Simulation summary

formula	space group	system	theory	remark	result	experiment
Sb4S3Te3(010) slab	Cm	6.1 Å thick layer	DFT-PBEsol	doubtful	E_vac − EF 4.7 eV	-
LuF3	P-3m1	(11-20) surface, 3.9 Å film	DFT-r2SCAN	-	E_surf 0.3 J m-2	-
ScIn2Al2GaN6	Cm	-	PW91	-	conduction-band effective mass 0.21 m_e	-
Hf2Zr2C3N	R-3m	-	DFT-r2SCAN	-	unit-cell parameter a 3.287 Å; cell length c 32.20 Å	-
CoNiTi2O6 (cobalt nickel titanium oxide)	R3	-	r²SCAN+rVV10	not the ground state	maximum local spin moment 2.486 μ_B	-
Ta2N (tantalum nitride)	I41/amd	(110) slab, 4.6 Å thick layer	DFT-PBEsol	-	E_vac − EF 3.9 eV	-
PtPdSi2 (platinum palladium silicide)	Pmn21	-	PET-OMAD-S (machine-learned potential)	-	shear modulus (VRH average) 63.95 GPa; Young's modulus (Voigt–Reuss–Hill average) 170.8 GPa; Poisson's ratio νH in the Hill approximation 0.335; aggregate compressional wave velocity VP 5.053 km/s; S-wave velocity of the polycrystalline material 2.517 km/s; θD from elastic constants 343.2 K	-
Pb5S2Se3(100) slab	I4/mmm	8.5 Å thick layer	DFT-PBEsol	-	nearest-neighbor distance averaged over all atoms 2.802 Å; vertical distance between the film's topmost and bottommost nuclei 6.838 Å; minimum nearest-neighbour distance 2.737 Å	-
TaMoN (tantalum molybdenum nitride)	P4/nmm	(100) slab, 7.7 Å thick layer	DFT (LDA)	-	E_vac − EF 3.8 eV	-
orthorhombic GeSe	-	2D form, 3L	r²SCAN+rVV10	-	electron affinity 3.6 eV	GeSe (Pnma): electron affinity = 4.27 eV (ionisation energy less the band gap)
Ti-Cu-Al compound Ti2CuAl3	Cm	(010) slab, 5.8 Å thick layer	SevenNet-0 (machine-learned potential)	-	E_surf 1.6 J m-2	-
InGa2AlS6 (indium gallium aluminum sulfide)	Cm	2D form, 2L	revPBE+D3(BJ)	doubtful	ionization energy 6.2 eV	-
In2GaAlSb4 (indium gallium aluminum antimonide)	P-42m	substitutional magnesium impurity at the indium site (MgIn), with 25% magnesium	DFT-PBE	-	unit-cell parameter a 6.377 Å; cell length c 6.466 Å; avg. dopant–NN distance (4 neighbors) 2.786 Å; volume change per atom -1.073 %	-
MnP-type NiSi	Pnma	-	DFT-PBE	-	mean atomic volume 12 Å3/atom	volume = 12.10 Å³/atom (diffraction)
Ni-Ag-Cu compound NiAgCu2	P4mm	-	DFT-PBEsol	-	compression modulus 161 GPa	-
B3N2P(11-20) slab	P3m1	4.1 Å thick layer	DFT-PBE	-	mean density of states in a window of roughly ±0.2 eV centred on EF 0.125 states/eV per atom	-
LiZnP (lithium zinc phosphide)	-	(110)-oriented slab, about 14 Å thick, with indium in place of the outermost lithium	DFT-PBE	-	ionization energy 3.9 eV	-
Ga2BSbAs2	P3m1	(11-20) surface, 7.8 Å film	r²SCAN+D3(BJ)-ATM	-	calculated band gap 0.9 eV	-
NbMnGe4 (niobium manganese germanide)	-	(100)-oriented slab, thickness ≈ 8 Å, indexed as {001} in the underlying tetragonal cell, Sn substituted for the outermost Ge	DFT-PBE	-	nearest-neighbor distance averaged over all atoms 2.678 Å; thickness excluding van der Waals radii 7.880 Å; minimum distance d_min from a substitution site to any atom in the rest of the slab 2.969 Å	-
pyrite-type RuO2	-	neutral missing ruthenium atom (VRu), O-rich environment, 24 atoms per supercell	DFT-PBEsol	-	energy of formation 0.9 eV	-
Rb2MnS2 (rubidium manganese sulfide)	Ibam	neutral missing manganese atom (VMn), 30-atom supercell, referenced to the pure elements	PET-OMat-S (machine-learned potential)	not the ground state	energy of formation 1.2 eV	-
B2 GaCo	Pm-3m	-	LDA (VWN)	-	mean density of states in a window of roughly ±0.2 eV centred on EF 0.643 states/eV per atom; average Fermi velocity 2.526 10⁵ m/s	-
Pb3GeSi8	Cm	-	MACE-MPA-0 (machine-learned potential)	-	mean atomic volume 25 Å3/atom	-
δ′-Ti2N	I41/amd	neutral O interstitial, 30-atom cell, Ti-rich	DFT-PBE	doubtful: it includes the strain energy of another functional's geometry	energy of formation -4.9 eV	-